1. cubic perovskite RbHgF3 in Pm-3m: DFT (r2SCAN) calculated smallest valence-to-conduction band separation at the same k-point 3.74 eV
2. CsCuTiSe₃ in No. 36: hybrid DFT (HSE06) calculated bandgap energy 1.18 eV
3. MgTe₂O₅ in No. 60: DFT (r2SCAN) atomic volume 14.6 A^3/atom [experiment: volume 14.44 Å³/atom (295 K, diffraction)]
4. NbSiS₄ in No. 12: DFT (r2SCAN) energy width of the hyperbolic regime 0.28 eV, CIE 1976 a,b chroma 9, lightness index L* 49, color coordinate a* 8, color coordinate b* -5, lowest principal plasma energy 0.13 eV